First-principles data

Within r2SCAN, As₃RbZn₄ [P4/mmm] (under biaxial strain of +1.5% in the (001) plane) is found to have a cell volume per atom of 22.9 Å³/atom. In the lab, unstrained As3RbZn4 (P4/mmm) shows a volume of 22.52 Å³/atom (200 K, diffraction).